Simulation summary

* MgCr2Pd8 (space group C2/m): DFT (r2SCAN) electric field gradient V_zz at Mg -0.32 ×10²¹ V/m², asymmetry parameter η of the Mg EFG tensor 0.47, magnitude of the Mg quadrupole coupling constant 1.56 MHz, highest zero-field quadrupole resonance frequency of the Mg nuclei 0.450 MHz, electric field gradient V_zz at Cr 1.30 ×10²¹ V/m², asymmetry parameter η of the Cr EFG tensor 0.59
* C12H8N2O9P2VZn2 (space group P-1): r2SCAN+rVV10 electron effective mass 6.70 m_0
* Cs3TlMg2Br8 (space group #164): r2SCAN+rVV10 first-neighbor distance r(Mg–Br) 2.43 Å, first-neighbor distance r(Tl–Br) 3.14 Å, first-neighbor distance r(Cs–Br) 3.44 Å
* SbOF (space group #62): r2SCAN+rVV10 V/N 14.4 Å³ per atom; vs observed: volume 16.62 Å³/atom (diffraction)
* MgIn2F8 (space group #12): DFT (r2SCAN) electron mass 4° off the [10−1] direction 0.49 m_0, electron effective mass along b 0.50 m_0, electron mass 21° off the ab-plane normal 0.57 m_0
* MnCoZn2 (space group #139): DFT (r2SCAN) mean atoms-in-molecules (AIM) charge on Mn 0.42 e, mean atoms-in-molecules (AIM) charge on Co -0.30 e, mean atoms-in-molecules (AIM) charge on Zn -0.06 e
* V2MnCoIr2Al2 (space group #115): DFT (r2SCAN) ρλ along the worst axis 19.0 ×10⁻¹⁶ Ω m², current spin polarisation P 13 %
* In2S3 (space group #70): DFT (r2SCAN) conduction-band effective mass along a 0.43 m_0, electron effective mass along b 0.47 m_0, m_e*[001] 3.1 m_0
* In3NpCl7 (space group Cm): r2SCAN+rVV10 net magnetization 0.27 μB/atom
* C16H24Cl4N2Pd (space group #5): r2SCAN+rVV10 VB1–VB2 splitting 0.00 eV
* TaH (space group #66): DFT (r2SCAN) electron occupation of the 5d subshell per tantalum atom 4.1, barycentre of the filled part of the Ta 5d band referenced to the Fermi energy -3.05 eV, electron occupation of the 1s subshell per hydrogen atom 1.0, barycentre of the filled part of the H 1s band referenced to the Fermi energy -8.12 eV
* K2Pd3Te4 (space group Fmmm): r2SCAN+rVV10 shifted to the HSE06 gap refractive index n along [100] at λ = 589 nm 4.38, real part of the refractive index for E ∥ b at 589 nm 4.30, c-axis refractive index at 589 nm 3.48
* W2As3 (space group #11): DFT (r2SCAN) mean ε2 over 800–2500 nm (interband only, no Drude term) 28
* Sc3PdGa2 (space group #123): DFT (r2SCAN) C11 131 GPa, C12 80.9 GPa, C13 78.0 GPa, C33 122 GPa, C44 61.1 GPa, C66 64.5 GPa
* Ca2RhZn3Ge4 (space group P-4m2): DFT (r2SCAN) electron occupation of the 4p subshell per germanium atom 3.5, barycentre of the filled part of the Ge 4p band referenced to the Fermi energy -3.27 eV
* Na3WO3N (space group #31): DFT (r2SCAN) V/N 15.8 Å³ per atom
* Ba3Ga2GeSi (space group #44): DFT (r2SCAN) color coordinate L* 70, CIELAB red-green coordinate a* 1, colour coordinate b* -3, chroma (C*_ab) 3
* CsAu (space group Cmcm): DFT (r2SCAN) Bader volume averaged over Cs sites 40.0 Å³, Bader volume averaged over Au sites 39.7 Å³
* LaNiAl4 (space group #51): DFT (r2SCAN) electron occupation of the 3p subshell per aluminum atom 2.1, barycentre of the filled part of the Al 3p band referenced to the Fermi energy -3.72 eV
* TaNb6Ru (space group #139): DFT (r2SCAN) width of the hyperbolic region 0.00 eV, mean ε2 over 800–2500 nm (interband only, no Drude term) 62
* MgHgS2 (space group P-4m2): DFT (r2SCAN) shear modulus G 17.3 GPa, E-modulus 47.3 GPa, Poisson's coefficient ν 0.37, calculated density 4.95 g/cm3, B 58.7 GPa, universal anisotropy index (5G_V/G_R + K_V/K_R − 6) 1.3
* Sr3CaCuCo3O12 (space group #6): r2SCAN+U formation energy per atom -1.81 eV/atom
* C16H26Cl4N2O8Pt (space group #2): r2SCAN+rVV10 electron occupation of the 2p subshell per nitrogen atom 2.9, barycentre of the filled part of the N 2p band referenced to the valence band edge E_v -7.68 eV, electron occupation of the 1s subshell per hydrogen atom 0.6, barycentre of the filled part of the H 1s band referenced to the valence band edge E_v -6.35 eV, electron occupation of the 5d subshell per platinum atom 8.6, barycentre of the filled part of the Pt 5d band referenced to the valence band edge E_v -1.64 eV
* La6CoCl10 (space group #2): r2SCAN+rVV10 V/N 28.7 Å³ per atom